First-principles data

Experimentally, Cd2GeO4 (Pnma) has a band gap of 3.15 eV (powder, photoelectrolysis spectra). According to G₀W₀@r2SCAN, olivine-type Cd2GeO4 in Pnma (atoms: as cut) has a calculated E$_{g}$ (G0W0) of 3.25 eV.
When InS (Pnnm) is measured, the band gap is 1.9 eV (orthorhombic). According to G₀W₀@r2SCAN, orthorhombic InS in Pnnm has a calculated E$_{g}$ (G0W0) of 1.95 eV.
According to G₀W₀@r2SCAN, Pr(CN$_{2}$)F in Cmcm (atoms: as cut) (remark: 4f levels left out) has a calculated E$_{g}$ (G0W0) of 5.14 eV.
According to G₀W₀@r2SCAN, NaCaBr3 in R-3 has a calculated E$_{g}$ (G0W0) of 7.44 eV.
As measured, BaBiO2Cl (Cmcm) has a band gap of 3.71 eV (powder, UV-vis diffuse reflectance). According to G₀W₀@r2SCAN, BaBiO$_{2}$Cl in Cmcm has a calculated E$_{g}$ (G0W0) of 5.04 eV.
According to G₀W₀@r2SCAN, thortveitite-type Sc2Ge2O7 in C2/m has a calculated E$_{g}$ (G0W0) of 7.15 eV.
In the lab, BaSiN2 (Cmce) shows a band gap of 4.1 eV (powder, diffuse reflectance). According to G₀W₀@r2SCAN, BaSiN2 in Cmce has a calculated E$_{g}$ (G0W0) of 4.61 eV.
At the G₀W₀@r2SCAN level, Y$_{3}$Si$_{6}$N$_{11}$ in P4bm shows a calculated E$_{g}$ (G0W0) of 4.80 eV.
At the G₀W₀@r2SCAN level, Cd$_{2}$Si$_{2}$AsP$_{3}$ in C2 shows a calculated E$_{g}$ (G0W0) of 2.00 eV.
According to G₀W₀@r2SCAN, gamma-Ca$_{3}$(PO$_{4}$)$_{2}$ (atoms: as cut) has a calculated E$_{g}$ (G0W0) of 8.91 eV.
In experiments on NaInO2 (R-3m), the band gap is 3.9 eV (powder). At the G₀W₀@r2SCAN level, NaInO2 in R-3m shows a calculated E$_{g}$ (G0W0) of 4.30 eV.
At the G₀W₀@r2SCAN level, Ga$_{2}$AlAsSe$_{3}$ in Cm shows a calculated E$_{g}$ (G0W0) of 1.77 eV.
According to G₀W₀@r2SCAN, LiCaP in Pnma has a calculated E$_{g}$ (G0W0) of 2.52 eV.
Measurements on Lu2O2S (P-3m1) find a band gap of 4.48 eV (powder, diffuse reflectance). At the G₀W₀@r2SCAN level, Lu$_{2}$O$_{2}$S in P$\bar{3}$m1 shows a calculated E$_{g}$ (G0W0) of 4.76 eV.
At the G₀W₀@r2SCAN level, Mg$_{2}$SnO$_{4}$ in Imma shows a calculated E$_{g}$ (G0W0) of 4.29 eV.
At the G₀W₀@r2SCAN level, Bi$_{5}$Nb$_{3}$O$_{15}$ in Pnc2 shows a calculated E$_{g}$ (G0W0) of 2.85 eV.
According to G₀W₀@r2SCAN, BaGeO$_{3}$ in P2$_{1}$/c has a calculated E$_{g}$ (G0W0) of 6.20 eV.
At the G₀W₀@r2SCAN level, BaSrMgTeO$_{6}$ in F$\bar{4}$3m shows a calculated E$_{g}$ (G0W0) of 5.09 eV.
At the G₀W₀@r2SCAN level, CaNb$_{2}$O$_{6}$ in Pm$\bar{3}$ shows a calculated E$_{g}$ (G0W0) of 3.41 eV.
In experiments on Ba2BiNbO6 (double perovskite, R-3), the band gap is 2.8 eV (film, 300 K, UV-vis-NIR absorption). According to G₀W₀@r2SCAN, Ba$_{2}$BiNbO$_{6}$ in R$\bar{3}$ has a calculated E$_{g}$ (G0W0) of 3.39 eV.
According to G₀W₀@r2SCAN, cristobalite-type PON in I2$_{1}$2$_{1}$2$_{1}$ has a calculated E$_{g}$ (G0W0) of 8.06 eV.
According to G₀W₀@r2SCAN, Ba3In2O5Cl2 in I4/mmm (atoms: as cut, against: CdTe) has a calculated E$_{g}$ (G0W0) of 3.51 eV.
According to G₀W₀@r2SCAN, Cs3ScV2O8 in P-3m1 has a calculated E$_{g}$ (G0W0) of 5.52 eV.
Experimentally, Lu2Si2O7 (C2/m) has an optical gap of 7.15 eV (10 K, exciton peak in synchrotron VUV luminescence excitation). At the G₀W₀@r2SCAN level, β-Lu$_{2}$Si$_{2}$O$_{7}$ shows a calculated E$_{g}$ (G0W0) of 7.58 eV.